Computed values

| crystal | space group | case | experiment | functional | remark | result |
|---|---|---|---|---|---|---|
| CdCl2 (cadmium chloride) | R-3m, no. 166 | two-dimensional (2D) nanosheet, 4-layer | - | r2SCAN+D4 | - | electron affinity 4.01 eV |
| In2GaAl3P3As3 | Cm | (010) surface, 18.2 Å film | - | DFT-r2SCAN | - | mean distance to the nearest neighbour 2.406 Å; distance between the film's outermost nuclei 16.63 Å; shortest distance between two atoms 2.312 Å |
| Ag3CuI4 | P-43m, no. 215 | neutral point defect H_i, 32 atoms/cell | - | DFT-r2SCAN | - | calculated widest gap near the Fermi level 1.351 eV; calculated gap between filled and empty levels 0.174 eV |
| tetragonal iron telluride | - | two-dimensional (2D) nanosheet, 2-layer | - | rev-vdW-DF2 | - | density of states within about 0.2 eV of the Fermi level 0.674 states/eV per atom; spin polarisation near the Fermi level 11.11 %; largest spin moment on one atom 1.992 μB |
| Sr2GaTaO6 | P4/mcc | - | - | DFT-PBEsol | doubtful | hole mass (harmonic mean over directions) 2.831 m_e |
| ScInGa2O6 | R3, no. 146 | - | - | DFT-PBEsol | doubtful | hole mass (harmonic mean over directions) 1.903 m_e |
| alpha-tungsten diphosphide | - | - | volume = 14.60 Å³/atom (diffraction) | DFT-PBEsol | - | volume 14.4 Å³/atom |
| SnSi3Ge4 | P-43m, no. 215 | - | - | PET-MAD-S 1.6 (machine-learned potential) | - | energy of mixing from SiGe and SnGe in the F-43m structure 42.26 meV/atom |
| GaAl5SbAs5 | Pm, no. 6 | - | - | DFT-PBEsol | - | mean distance from Sb to its 4 nearest neighbours 2.601 Å; mean distance from As to its 4 nearest neighbours 2.474 Å |
| AgInTe2 (silver indium telluride) | R3m, no. 160 | - | AgInTe2 (I-42d): volume = 33.02 Å³/atom (diffraction) | SevenNet-0 (machine-learned potential) | doubtful: it relaxed to a cell whose proportions differ from the given one's by over 8% | volume 30.6 Å³/atom |
| In3PAsSb | Imm2, no. 44 | (100) face, 8.9 Å slab | - | DFT-PBEsol | doubtful: it includes the strain energy of another functional's geometry | surface energy 0.49 J/m2 |
| FeCo4 | I4/mmm, no. 139 | (110) face, 6.9 Å slab | - | DFT-PBEsol | - | work function 4.72 eV |
| CoFe | Cmme, no. 67 | (010) face, 4.0 Å slab | - | DFT-PBEsol | - | magnetic moment 2.24 μB/atom |
| NaCdSb | Pnma | (010) surface, 7.1 Å film | - | DFT-r2SCAN | - | mean distance to the nearest neighbour 2.955 Å; distance between the film's outermost nuclei 5.229 Å; shortest distance between two atoms 2.818 Å |
| Bi2Te2Se | R-3m, no. 166 | two-dimensional (2D) nanosheet, 2-layer | - | HSE06@PBE | - | ionization potential 5.19 eV |
| TiNbAlC | P-6m2 | Sn substituting for Al (next to 6 Al and 6 Ti), 12.5% Sn | - | DFT-PBEsol | - | lattice constant a 3.059 Å; lattice constant c 13.83 Å; mean distance from the doped site to its 12 nearest neighbours 2.973 Å; change in volume per atom 0.811 % |